We ran HSE06, of the electrons alone, at long wavelengths on β-Pb3V2O8 and found that its birefringence is 0.097 and its refractive index is 2.125. We ran r²SCAN+D4 on As2TeSe6 [C2/m] and found that its volume is 24.4 Å³/atom. We ran DFT-r2SCAN on Ca7CdHf12O32 [Cm, No. 8] and found that its calculated band gap is 4.72 eV. When Li2O [Fm-3m, No. 225] is calculated with r²SCAN+rVV10, the shear modulus is 77 GPa and the Young's modulus is 179 GPa. In the lab, it shows a Young's modulus of 140 GPa (ceramic). We ran DFT-r2SCAN on TaRh31 [Pm-3m] and found that its volume is 13.8 Å³/atom. When PbZrO4 [I41/a, No. 88] is calculated with DFT-r2SCAN, the formation energy is -2.31 eV/atom. When SrPdIn [Pnma] is calculated with r²SCAN+rVV10, the formation energy is -0.71 eV/atom. We ran DFT-r2SCAN on Ba3Hf2O7 [I4/mmm, No. 139] and found that its share of the equilibrium shape on {001} is 46.9 %. We ran an optimally tuned hybrid (PBE-based) on Sr3Ge2O7 [P21/c] and found that its tuned share of exact exchange at short range is 28.9 % and its spread of the Wannier function that it's tuned on is 1.11 Å². When a (1 0 1)-oriented ZrMoAl6 surface [P4/mmm, No. 123] is calculated with r²SCAN+rVV10, the surface energy is 1.81 J/m2. We ran DFT-r2SCAN on TiAl3-type Pd3In [I4/mmm, No. 139] and found that its bulk modulus is 161 GPa. We ran DFT-HSE06 on SrZrSi2O7 [P21/c, No. 14] and found that its calculated least direct gap is 6.77 eV. We ran a search for surface states (r²SCAN) on alpha-PbAlO(BO3) (remark: may differ on a face or cut of like energy) and found that its calculated reach of empty surface states into the gap is 0.00 eV, its calculated reach of filled surface states into the gap is 1.48 eV and its calculated part of the gap that surface states fill is 1.48 eV. We ran DFT-r2SCAN on U2Pt2Cd [P4/mbm] and found that its largest atomic moment is 2.24 μB, its magnetisation is 0.00 T, its size of the spin polarisation at Fermi level is 0.00 % and its lead of parallel spins over the best other order is -24 meV per magnetic atom. When Cu8Ga7WO16 [P1, No. 1] is calculated with DFT-r2SCAN, the formation energy is -1.26 eV/atom. When Ba17Ca9MnO27 [P3m1, No. 156] is calculated with PBE0, the volume is 18.4 Å³/atom. When IrN2 [P21/c] is calculated with r²SCAN+rVV10, the volume is 9.1 Å³/atom. We ran r²SCANh on the point defect V_O (q = 0) in Sr6YGa(BO3)6 [R-3, No. 148] and found that its change of the net moment by a vacancy is 0.00 μB. When GaAlSb2 [R3m] is calculated with r²SCAN+rVV10, the volume is 28.8 Å³/atom. We ran r²SCAN+rVV10 on WSb7Te16F48 [P1, No. 1] and found that its formation energy is -2.03 eV/atom. We ran DFT-r2SCAN on Ca2Ir2Ga [Immm, No. 71] and found that its shear modulus is 43 GPa and its Young's modulus is 113 GPa. When PdAl15W8O48 [C2, No. 5] is calculated with DFT-HSE06, the formation energy is -2.52 eV/atom. We ran r²SCAN+rVV10 on a (0 0 1)-oriented KCaAs surface [P4/nmm, No. 129] and found that its ionization energy is 2.66 eV. We ran DFT-r2SCAN on tetragonal BaWO4 and found that its formation energy is -2.88 eV/atom. Experiment gives BaWO4 (I41/a) a formation enthalpy of -407.7 kcal/mol (298 K). When a (1 1 0)-oriented B2 OsSi surface is calculated with DFT-r2SCAN, the surface energy is 1.89 J/m2. When Pd3Sn2Sb [Pnma] is calculated with r²SCAN+rVV10, the density is 9.43 g/cm³, the energy above competing phases is 4 meV/atom, the cohesive energy is 4.34 eV/atom and the states at Fermi level is 0.36 per eV per atom. When Ba9In4H [I4/m, No. 87] is calculated with r²SCAN+rVV10, the bulk modulus is 19 GPa. We ran DFT-r2SCAN on a (1 0 0)-oriented antiperovskite Mn3ZnN surface [Pm-3m, No. 221] and found that its surface energy is 1.32 J/m2. When orthorhombic Ni3Sb is calculated with DFT-r2SCAN, the volume is 12.5 Å³/atom. When it is measured, the volume is 13.02 Å³/atom (diffraction). We ran DFT-r2SCAN on Ti6Re5Ir [Immm, No. 71] and found that its density is 13.09 g/cm³, its energy above competing phases is 18 meV/atom, its cohesive energy is 6.66 eV/atom and its states at Fermi level is 0.57 per eV per atom. When CaZrTeO6 [P312, No. 149] is calculated with r²SCAN+U, scaled to measurement, the energy of Mn²⁺'s emission from r2SCAN+U is 2.41 eV. When the point defect V_Sr (q = 0) in Sr2Rh2Cu [Immm, No. 71] is calculated with DFT-r2SCAN, the change of the net moment by a vacancy is 0.01 μB.